Simulation summary

B2 InRh, +0.5% biaxial strain in the (110) plane by DFT (r2SCAN) -> theoretical density 10.89 g/cm³, mean NN distance 2.773 Å, minimum distance from Rh to its nearest neighbors 2.773 Å, first-shell Rh bond distance (max.) 2.793 Å, out-of-plane strain ε_⊥ for the (110) orientation -0.576 %
CrMo2WC4 [Cm, #8] by DFT (r2SCAN) -> theoretical density 9.951 g/cm³, mean NN distance 2.134 Å, unit-cell parameter a 11.48 Å, unit cell dimension b 5.554 Å, lattice constant c 5.757 Å, angle between the a and c axes of the conventional cell 120.1 deg
LaMnP2 [R-3m] by DFT (r2SCAN) -> theoretical density 5.178 g/cm³, mean NN distance 2.667 Å, unit-cell parameter a 3.974 Å, lattice constant c 17.99 Å, average of the 6 shortest interatomic distances from the Mn site 2.581 Å
SnNi3Y2Ge4 [P-4m2, #115] by DFT (r2SCAN) -> theoretical density 7.350 g/cm³, mean NN distance 2.534 Å, unit-cell parameter a 4.062 Å, lattice constant c 10.45 Å, average of the 8 shortest interatomic distances from the Sn site 2.763 Å
PbTm3B [Pm-3m, #221] by DFT (PBEsol) -> theoretical density 9.938 g/cm³, mean NN distance 2.679 Å, unit-cell parameter a 4.948 Å, average of the 6 shortest interatomic distances from the B site 2.474 Å
SrCaPt6In4 [P6/mmm] by DFT (r2SCAN) -> theoretical density 11.79 g/cm³, mean NN distance 2.815 Å, unit-cell parameter a 5.782 Å, lattice constant c 8.553 Å, average of the 6 shortest interatomic distances from the In site 2.713 Å
CoFeB2 [P21/m, #11], P21/m order with 40% unlike pairs by DFT (PBEsol) -> theoretical density 7.449 g/cm³, mean NN distance 1.968 Å
ZnBa2SeO6 [Fm-3m, #225] by DFT (PBEsol) -> theoretical density 6.826 g/cm³, mean NN distance 2.068 Å, unit-cell parameter a 7.943 Å, average of the 6 shortest interatomic distances from the Zn site 2.124 Å
C7H4Br2O [P21, #4] by HSE06+D3 -> theoretical density 2.267 g/cm³, mean NN distance 1.274 Å, unit-cell parameter a 4.009 Å, unit cell dimension b 15.02 Å, lattice constant c 6.423 Å, angle between the a and c axes of the conventional cell 90.58 deg
PtFe8 [I4/mmm, #139], no spin by DFT (r2SCAN) -> theoretical density 11.20 g/cm³, mean NN distance 2.360 Å
molybdenum diphosphide (MoP2) [C2/m, #12] by DFT (r2SCAN) -> theoretical density 5.970 g/cm³, mean NN distance 2.391 Å, unit-cell parameter a 8.478 Å, unit cell dimension b 3.170 Å, lattice constant c 7.491 Å, angle between the a and c axes of the conventional cell 119.2 deg [lab value: c = 7.472 Å (X-ray diffraction, on the paper's own axes)]
Pb6PtSr [P4/mmm, #123] by DFT (r2SCAN) -> theoretical density 9.951 g/cm³, mean NN distance 3.111 Å, unit-cell parameter a 4.858 Å, lattice constant c 10.79 Å, average Pb-site bond length (first coordination sphere) 3.262 Å
WNbB2 [Amm2, #38] by DFT (r2SCAN) -> theoretical density 11.43 g/cm³, mean NN distance 2.115 Å, unit-cell parameter a 3.124 Å, unit cell dimension b 3.230 Å, lattice constant c 8.589 Å, average of the 7 shortest interatomic distances from the Nb site 2.401 Å
AuYO2 [P63/mmc, #194] by DFT (PBEsol) -> theoretical density 8.163 g/cm³, mean NN distance 2.071 Å, unit-cell parameter a 3.534 Å, lattice constant c 11.96 Å, average of the 2 shortest interatomic distances from the Au site 2.006 Å
GaIn2BSb4 [I-42m, #121] by DFT (r2SCAN) -> theoretical density 5.756 g/cm³, mean NN distance 2.500 Å, unit-cell parameter a 6.095 Å, lattice constant c 12.38 Å, average Sb-site bond length (first coordination sphere) 2.334 Å
Zn4CsSb2As [P4/mmm, #123] by DFT (PBEsol) -> theoretical density 5.796 g/cm³, mean NN distance 2.808 Å, unit-cell parameter a 4.334 Å, lattice constant c 10.87 Å, average of the 4 shortest interatomic distances from the Sb site 2.657 Å
GaNiHf [P-62m, #189] by DFT (r2SCAN) -> theoretical density 11.26 g/cm³, mean NN distance 2.549 Å, unit-cell parameter a 6.810 Å, lattice constant c 3.379 Å, average of the 13 shortest interatomic distances from the Hf site 2.898 Å
half-Heusler NiErSb [F-43m, #216] by DFT (PBEsol) -> theoretical density 9.428 g/cm³, mean NN distance 2.709 Å, unit-cell parameter a 6.257 Å, average of the 4 shortest interatomic distances from the Er site 2.709 Å [lab value: a = 6.247 Å (half-Heusler, MgAgAs type)]
CsRbO2 [Aem2], C2 order with 50% unlike pairs by hybrid DFT (HSE06) -> theoretical density 4.238 g/cm³, mean NN distance 2.194 Å
MnCoPd2Pt8 [I4mm] by DFT (r2SCAN) -> theoretical density 17.57 g/cm³, mean NN distance 2.715 Å, unit-cell parameter a 3.898 Å, lattice constant c 23.47 Å, average of the 12 shortest interatomic distances from the Pt site 2.777 Å
OsRuLaSi2 [I-4m2, #119] by DFT (r2SCAN) -> theoretical density 9.009 g/cm³, mean NN distance 2.563 Å, unit-cell parameter a 4.233 Å, lattice constant c 10.01 Å, average of the 4 shortest interatomic distances from the Os site 2.384 Å
Ag2MgGeSe4 [Fmm2, #42] by DFT (r2SCAN) -> theoretical density 5.049 g/cm³, mean NN distance 2.475 Å
NiCo3Fe [Pmm2, #25] by DFT (PBEsol) (remark: not the ground state) -> theoretical density 9.342 g/cm³, mean NN distance 2.426 Å, unit-cell parameter a 2.431 Å, unit cell dimension b 3.478 Å, lattice constant c 12.25 Å, average of the 12 shortest interatomic distances from the Fe site 2.452 Å
V4Al5Ti3Zr4 [I4mm, #107] by DFT (PBEsol) -> theoretical density 5.277 g/cm³, mean NN distance 2.708 Å, unit-cell parameter a 5.914 Å, lattice constant c 15.24 Å, average Al-site bond length (first coordination sphere) 2.893 Å